Calculations on tetragonal TaHf2YO8 [I-4m2] (same cell size and shape as YGe2TaO8) with DFT (r2SCAN) (remark: without LO-TO splitting) yield a highest zone-center phonon of 1075 cm⁻¹.

Calculations on trigonal ordered Nb2W0.5Mo0.5 [P-3m1] with MACE-MPA-0 (machine-learned potential) (remark: without LO-TO splitting) yield a highest zone-center phonon of 235 cm⁻¹.

With DFT-PBEsol, we obtain for tetragonal Fe7MnN2 [I4/mmm] (remark: not the ground state; without LO-TO splitting) a highest zone-center phonon of 743 cm⁻¹.

Calculations on rhombohedral PbIn2CaBr6 [R3] (under uniaxial strain of -1.5% in the [0001] direction) with DFT-PBEsol (remark: without LO-TO splitting) yield a highest zone-center phonon of 181 cm⁻¹.

With DFT (r2SCAN), we obtain for CaAl2Si2-type Cd2BaAs2 (under 0.5 GPa) (remark: without LO-TO splitting) a highest zone-center phonon of 165 cm⁻¹.

With PET-OMat-S (machine-learned potential), we obtain for CdHg4Se3Te2 [Imm2] (+1.6% biaxial strain in the (001) plane, other dimensions held) (remark: without LO-TO splitting) a highest zone-center phonon of 149 cm⁻¹.

With CHGNet 0.3.0 (machine-learned potential), we obtain for TiVMo2O6 [R3] (remark: doubtful: it relaxed to a cell whose proportions differ from the given one's by over 8%; without LO-TO splitting) a highest zone-center phonon of 461 cm⁻¹.

With DFT-PBEsol, we obtain for monoclinic La4N2Te3 [C2/c] (same cell size and shape as La4N2Se3) (remark: without LO-TO splitting) a highest zone-center phonon of 532 cm⁻¹.

Calculations on Ga6PAs3Sb2 [P-4m2] with DFT (r2SCAN) (remark: without LO-TO splitting) yield a highest zone-center phonon of 340 cm⁻¹.

With MACE-MPA-0 (machine-learned potential), we obtain for tetragonal Ta2ScLuO8 [I-4m2] (remark: without LO-TO splitting) a highest zone-center phonon of 917 cm⁻¹.

Calculations on hexagonal CuPdBa2Sb2 [P-6m2] with PET-OMAD-S (machine-learned potential) (remark: without LO-TO splitting) yield a highest zone-center phonon of 190 cm⁻¹.

Calculations on rhombohedral RhKSe2 [R3m] with DFT (r2SCAN) (remark: without LO-TO splitting) yield a highest zone-center phonon of 229 cm⁻¹.

With BLYP, we obtain for tetragonal ZnAgAu2 [P4/mmm] (remark: doubtful: the pseudopotential, basis or grid may have caused an error; without LO-TO splitting) a highest zone-center phonon of 170 cm⁻¹.

With hybrid DFT (HSE06), we obtain for rhombohedral TaLaBa2O6 [R-3] (-2.4% (10-10) biaxial strain) (remark: without LO-TO splitting) a highest zone-center phonon of 809 cm⁻¹.

Calculations on trigonal Zn2HgCdSe4 [P3m1] (under 6 GPa) with hybrid DFT (HSE06) (remark: without LO-TO splitting) yield a highest zone-center phonon of 253 cm⁻¹.

Calculations on orthorhombic nitrous oxide (N2O) [Pnma] (under 4 GPa) with PET-OMAD-S+D3(BJ) (machine-learned potential) (remark: without LO-TO splitting) yield a highest zone-center phonon of 2367 cm⁻¹.

With DFT (r2SCAN), we obtain for SrHfAs2O8 [P-3m1] (remark: without LO-TO splitting) a highest zone-center phonon of 1006 cm⁻¹.

With r2SCAN+D3(BJ), we obtain for rhombohedral ordered InSe0.75S0.25 [R3m] (under uniaxial strain of -0.5% in the [11-20] direction) (remark: without LO-TO splitting) a highest zone-center phonon of 268 cm⁻¹.

With SevenNet-l3i5 (machine-learned potential), we obtain for Cs2NaCdF6 [Fm-3m] (at 4 GPa) (remark: without LO-TO splitting) a highest zone-center phonon of 402 cm⁻¹.

With DFT (LDA), we obtain for rhombohedral boron nitride (under 4.5 GPa) (remark: without LO-TO splitting) a highest zone-center phonon of 1435 cm⁻¹. Experiment gives BN (rhombohedral, ABC stacking, R3m) at ambient pressure a highest zone-centre phonon of 1366 cm⁻¹ (powder, Raman spectroscopy).

With PET-OMat-S (machine-learned potential), we obtain for CuAgCdSnSe4 [I-4] (remark: without LO-TO splitting) a highest zone-center phonon of 209 cm⁻¹.

With DFT-PBEsol, we obtain for rock-salt tantalum carbide (under uniaxial strain of -1.5% in the [111] direction) (remark: without LO-TO splitting) a highest zone-center phonon of 571 cm⁻¹.

Calculations on orthorhombic silicon diselenide (SiSe2) [Ibam] (under 6 GPa) with SevenNet-l3i5+D3(BJ) (machine-learned potential) (remark: doubtful: it relaxed to a cell whose proportions differ from the given one's by over 8%; without LO-TO splitting) yield a highest zone-center phonon of 535 cm⁻¹. Experiment gives SiSe2 (bulk chain structure of edge-sharing tetrahedra, Ibam) at ambient pressure a highest zone-centre phonon of 515 cm⁻¹ (Raman).

Calculations on rhombohedral AlZn2Y4Mg [R-3m] with PET-OMAD-S (machine-learned potential) (remark: without LO-TO splitting) yield a highest zone-center phonon of 257 cm⁻¹.

With DFT-PBEsol, we obtain for orthorhombic Ni4CoMn [Pmm2] (under 10 GPa) (remark: without LO-TO splitting) a highest zone-center phonon of 318 cm⁻¹.

With hybrid DFT (HSE06), we obtain for tetragonal PdPtSc2 [P4/mmm] (remark: without LO-TO splitting) a highest zone-center phonon of 307 cm⁻¹.

Calculations on orthorhombic Zn2Mg2S3Te [Amm2] (under 4 GPa) with DFT-PBEsol (remark: without LO-TO splitting) yield a highest zone-center phonon of 420 cm⁻¹.

With hybrid DFT (HSE06), we obtain for tetragonal GaAu3Mg4 [P4/mmm] (remark: without LO-TO splitting) a highest zone-center phonon of 263 cm⁻¹.

Calculations on MoCo3 [Pm-3m] with PET-OMat-S (machine-learned potential) (remark: without LO-TO splitting) yield a highest zone-center phonon of 236 cm⁻¹.

With SevenNet-l3i5 (machine-learned potential), we obtain for rhombohedral CoHfGe2Si2 [R3m] (remark: without LO-TO splitting) a highest zone-center phonon of 409 cm⁻¹.

With hybrid DFT (HSE06), we obtain for trigonal SbB3P2As2 [P3m1] (same cell size and shape as AlB3P2As2) (remark: without LO-TO splitting) a highest zone-center phonon of 834 cm⁻¹.

Calculations on orthorhombic MgCaSrPAs [Cmc2_1] (under 0.5 GPa) with MACE-MPA-0 (machine-learned potential) (remark: without LO-TO splitting) yield a highest zone-center phonon of 302 cm⁻¹.